Calculated properties

AuCu4InSn2 (Pmm2, #25) / HSE06 (remark: doubtful: it relaxed to a cell whose proportions differ from the given one's by over 8%) / formation energy per atom: 0.06 eV atom⁻¹
VRh (P2/m, #10), +2% biaxial strain parallel to (001) / vdW-DF3-opt2 / average volume per atom: 13.7 Å³/atom [experimental value: unstrained VRh (P4/mmm): volume 13.58 Å³/atom (diffraction)]
MgZn7O8 (P3m1, #156), -3% biaxial strain parallel to (0001) / rigid-ion Morse (force field) / average volume per atom: 11.4 Å³/atom
LiScAuTl (F-43m, #216) / LDA / formation energy per atom: -0.60 eV atom⁻¹
Sr2ZnSi (Amm2, #38) / PET-OMAD-S (machine-learned potential) / minimum optical phonon frequency ω_min at the Γ point (imaginary modes negative): 96.15 1/cm
Mg2In3AlO8 (R-3m, #166) / r2SCAN / average volume per atom: 12.0 Å³/atom
YInGaAlN4 (Pm) / r2SCAN / formation energy per atom: -0.91 eV atom⁻¹
AlB4N5 (R3m, #160) / HSE06 / computed smallest valence-to-conduction band gap at the same k-point: 5.530 eV
CdZnTe2 (Pmm2, #25), +1% biaxial strain parallel to (001) / LDA / average volume per atom: 30.6 Å³/atom
Os6AlSi (P4/mmm), on the lattice of Ni6AlSi / PBEsol / minimum optical phonon frequency ω_min at the Γ point (imaginary modes negative): 50.54 1/cm
BaAuSn (P6_3/mmc, #194) / OFR2 / average volume per atom: 31.0 Å³/atom
K2SrSnTe4 (I-42m, #121), +1.5% strain along the [100] axis, no transverse cell relaxation / GLLB-SC / computed smallest valence-to-conduction band gap at the same k-point: 2.031 eV
Ti3Ir2AuGa2Al (Amm2, #38) / HSE06 / computed bandgap energy: 0.00 eV
Nb2MoO8 (P1, #1), (001)-plane biaxial strain: +2.4%, cell clamped out of plane / PBEsol / minimum optical phonon frequency ω_min at the Γ point (imaginary modes negative): 65.57 1/cm / one-third of the trace of the high-frequency dielectric tensor: 5.129 / directionally averaged long-wavelength refractive index: 2.265
Zr4Sc2C3 (C2/m, #12) / PET-OMat-S (machine-learned potential) / shear modulus (VRH average): 47.01 GPa / E_VRH: 122.5 GPa / highest phonon frequency at q = 0 for the cell used in the calculation: 564.1 1/cm / mixing energy relative to Sc2C and Zr2C in the R-3m structure: 0.715 meV/atom / νH: 0.302 / longitudinal sound speed in the polycrystalline material: 5.645 km/s
Fe3Se (Cmcm, #63) / r²SCAN+rVV10 / mean density of states in a window of roughly ±0.2 eV centred on EF: 0.509 states/eV per atom / spin polarisation in the vicinity of the Fermi level: -33.86 % / max. atomic spin moment ms: 2.997 μ_B
ScLaPt2Al2 (P-3m1), at 4 GPa / r²SCAN+SOC / average volume per atom: 19.5 Å³/atom
D022 NbGa3, +1.6% strain along the [001] axis, no transverse cell relaxation / r2SCAN / computed bandgap energy: 0.00 eV
RhPd5 (P4/mmm), -3% biaxial strain in the (100) plane, other dimensions held / rev-vdW-DF2 / mean density of states in a window of roughly ±0.2 eV centred on EF: 1.897 states/eV per atom / strain energy per atom: 40.71 meV/atom / avg. in-plane stress (+ = tension): -16.00 GPa
Ti2PdAg (Fm-3m, #225) / PBEsol / mean density of states in a window of roughly ±0.2 eV centred on EF: 1.533 states/eV per atom / average Fermi velocity: 2.405 10⁵ m/s / spin polarisation in the vicinity of the Fermi level: 13.98 % / max. atomic spin moment ms: 0.302 μ_B
zinc-blende magnesium selenide / PBEsol / bulk modulus: 48 GPa [experimental value: MgSe (Fm-3m): bulk modulus 62.8 GPa (powder, energy-dispersive X-ray diffraction under pressure)]
MgScPtAu (F-43m, #216), lattice parameters set to MgScPtCu values / HISS / computed bandgap energy: 0.00 eV
TiNb3Al4 (Pm, #6) / PBEsol / mean density of states in a window of roughly ±0.4 eV centred on EF: 0.641 states/eV per atom / shear modulus (VRH average): 67.55 GPa / E_VRH: 175.3 GPa / highest phonon frequency at q = 0 for the cell used in the calculation: 354.6 1/cm / mixing energy relative to TiAl and NbAl in the Pnma structure: -1.720 meV/atom / νH: 0.297
Mo3WO12 (Cm, #8), (001)-plane biaxial strain: +2.4%, cell clamped out of plane / r2SCAN (remark: without LO-TO splitting) / highest Γ-point phonon frequency: 992 1/cm